Simulation summary

When Zr2MoRh (P4/mmm) (on the lattice of Zr2MoAg) is calculated with WC, the density of states N(E) averaged over approximately EF ± 0.2 eV is 0.901 states/eV per atom and the mean Fermi velocity ⟨vF⟩ is 3.119 10⁵ m/s.

When InAuSn (No. 139) is calculated with HSE06, the density of states N(E) averaged over approximately EF ± 0.2 eV is 0.403 states/eV per atom.

When La2Zn2I (No. 187) is calculated with v2-sregTM, the density of states N(E) averaged over approximately EF ± 0.2 eV is 0.978 states/eV per atom.

When Ta3In3Al2 (P-62m) is calculated with MN12-SX, the density of states N(E) averaged over approximately EF ± 0.2 eV is 0.320 states/eV per atom.

When HfMoP (No. 189) (on the lattice of HfTiP) is calculated with HSE12, the density of states N(E) averaged over approximately EF ± 0.2 eV is 0.258 states/eV per atom.

We ran PBEsol+D3(BJ) on Sr2CuO4 (No. 139) and found that its density of states N(E) averaged over approximately EF ± 0.2 eV is 0.599 states/eV per atom.

We ran r2SCAN on TaSnSe2 (No. 187) and found that its density of states N(E) averaged over approximately EF ± 0.2 eV is 0.350 states/eV per atom, its mean Fermi velocity ⟨vF⟩ is 5.555 10⁵ m/s, its isotropically averaged Drude plasma energy is 4.111 eV, its unscreened plasma energy in the basal plane is 4.760 eV, its ωp ∥ c is 2.319 eV and its direction-averaged ρλ is 22.05 10⁻¹⁶ Ω m².

We ran MS-PBEl on Ag3CuPd2Sn2 (Amm2) and found that its density of states N(E) averaged over approximately EF ± 0.2 eV is 0.347 states/eV per atom.

We ran LDA on Mg4RhCu (No. 97) (+4.5% shear strain between [110] and [001]) and found that its density of states N(E) averaged over approximately EF ± 0.2 eV is 0.257 states/eV per atom.

We ran WC on Fe2Co3Ge (No. 164) (-1% uniaxial strain along [0001]) and found that its density of states N(E) averaged over approximately EF ± 0.2 eV is 0.900 states/eV per atom, its DOS spin polarization near EF is -60.68 % and its max. atomic spin moment ms is 2.779 Bohr magnetons.

When HfTa3C2As2 (No. 156) is calculated with vdW-DF3-opt1, the density of states N(E) averaged over approximately EF ± 0.2 eV is 0.247 states/eV per atom.

We ran HSE06 on ordered Ta0.5Nb0.5Al2 (No. 216) and found that its density of states N(E) averaged over approximately EF ± 0.2 eV is 0.533 states/eV per atom.

We ran LDA on Hf2ZrVN4 (No. 25) (on the lattice of Hf2ZrTaN4) and found that its density of states N(E) averaged over approximately EF ± 0.2 eV is 0.481 states/eV per atom.

When FeB (iron monoboride) (No. 63) is calculated with PBEsol, the density of states N(E) averaged over approximately EF ± 0.2 eV is 0.802 states/eV per atom, the mean Fermi velocity ⟨vF⟩ is 2.503 10⁵ m/s, the DOS spin polarization near EF is -55.23 % and the max. atomic spin moment ms is 1.179 Bohr magnetons. Experiment gives FeB (Pnma) an ordered moment of 1.1 μB (for Fe, 4 K, magnetisation).

We ran r2SCAN on ZrGe (zirconium monogermanide) (No. 63) and found that its density of states N(E) averaged over approximately EF ± 0.2 eV is 0.335 states/eV per atom.

When Ti3FeRh2 (No. 123) (on the lattice of Zr3FeRh2) is calculated with r2SCAN (remark: doubtful), the density of states N(E) averaged over approximately EF ± 0.2 eV is 0.977 states/eV per atom, the DOS spin polarization near EF is 1.77 % and the max. atomic spin moment ms is 2.685 Bohr magnetons.

We ran HSEsol on diyttrium carbide electride and found that its density of states N(E) averaged over approximately EF ± 0.2 eV is 0.497 states/eV per atom and its mean Fermi velocity ⟨vF⟩ is 3.905 10⁵ m/s.

When NiMgGe (No. 129) is calculated with HSE06, the density of states N(E) averaged over approximately EF ± 0.2 eV is 0.435 states/eV per atom.

When Ti3Ru2CoAl3 (P-62m) is calculated with r2SCAN+rVV10, the density of states N(E) averaged over approximately EF ± 0.2 eV is 0.634 states/eV per atom.

When orthorhombic B19 nitinol is calculated with LDA (remark: doubtful: the average over energy may be far from the value at the Fermi level itself, and can even change the other way), the density of states N(E) averaged over approximately EF ± 0.2 eV is 1.072 states/eV per atom.

We ran MS-PBEl on Mg2Hg2S3Te (Cmmm) and found that its density of states N(E) averaged over approximately EF ± 0.2 eV is 0.189 states/eV per atom.

We ran AM05 on Ag3AsSe4 (P-43m) (remark: doubtful) and found that its density of states N(E) averaged over approximately EF ± 0.2 eV is 0.537 states/eV per atom.

When SrAg2GaSn (I4mm) (on the lattice of SrAg2GaGe) is calculated with HSE06, the density of states N(E) averaged over approximately EF ± 0.2 eV is 0.330 states/eV per atom.

When Cu5In (No. 12) (+1.5% biaxial strain in the (001) plane) is calculated with r2SCAN+SOC, the density of states N(E) averaged over approximately EF ± 0.2 eV is 0.304 states/eV per atom.

When FeB-type titanium monosilicide (No. 62) (-0.8% biaxial strain in the (100) plane) is calculated with v2-sregTM, the density of states N(E) averaged over approximately EF ± 0.2 eV is 0.294 states/eV per atom.

We ran WC on LaCoGa5 (No. 123) and found that its density of states N(E) averaged over approximately EF ± 0.2 eV is 0.337 states/eV per atom.

When NbV2C (No. 63) is calculated with LDA, the density of states N(E) averaged over approximately EF ± 0.2 eV is 0.526 states/eV per atom.

When Y2PtCu (No. 38) is calculated with HISS, the density of states N(E) averaged over approximately EF ± 0.2 eV is 0.471 states/eV per atom and the mean Fermi velocity ⟨vF⟩ is 5.169 10⁵ m/s.

When NbSiAs (No. 129) (-2% biaxial strain in the (110) plane) is calculated with r2SCAN+rVV10, the density of states N(E) averaged over approximately EF ± 0.2 eV is 0.178 states/eV per atom, the elastic strain energy is 17.86 meV/atom and the mean biaxial stress (tension positive) is -9.043 GPa.

We ran mBEEF on TaSi (No. 141) and found that its density of states N(E) averaged over approximately EF ± 0.2 eV is 0.632 states/eV per atom and its mean Fermi velocity ⟨vF⟩ is 5.111 10⁵ m/s.

We ran optB88-vdW on Cu2GeS3 (copper germanium sulfide) (No. 44) and found that its density of states N(E) averaged over approximately EF ± 0.2 eV is 0.087 states/eV per atom.

We ran BEEF-vdW on Ga3AlNAs3 (Amm2) and found that its density of states N(E) averaged over approximately EF ± 0.2 eV is 0.122 states/eV per atom.